[PBE] CeRuAg2 (P4/nmm): atomic volume = 19.7 Å3/atom
[r2SCAN+U] Co₂MnO₄ (cobalt manganese oxide) (Fd3̄m, No. 227): atomic volume = 9.8 Å3/atom
[r2SCAN] LiFeNi2Sb2 (I-42d): atomic volume = 16.4 Å3/atom
[r2SCAN] LaMnNi₄ intermetallic (F4̄3m, No. 216): atomic volume = 14.4 Å3/atom
[r2SCAN] La2Ag2O2Br5 (C2/m): atomic volume = 24.6 Å3/atom
[PBEsol] Fe₃Co₄NiGa₂ intermetallic (R3̄m, No. 166): atomic volume = 11.2 Å3/atom
[r2SCAN+rVV10] HgPt₂Se₃ (mercury platinum selenide) (R3̄m, No. 166): atomic volume = 24.4 Å3/atom [measured: HgPt2Se3 (C2/m): volume 23.82 Å³/atom (diffraction)]
[r2SCAN] PrAuPb intermetallic (P6₃/mmc, No. 194): atomic volume = 26.8 Å3/atom
[r2SCAN+U] BaPbV2O6 (I4mm): atomic volume = 13.7 Å3/atom
[r2SCAN] CeRu₃Si₂ (cerium ruthenium silicide) (P6/mmm, No. 191), spin polarisation off: atomic volume = 16.1 Å3/atom
[r2SCAN] Ca2NiIrI (P-6m2): atomic volume = 25.0 Å3/atom
[PBE] Lu4Pt7Al6 (Im-3m): atomic volume = 17.6 Å3/atom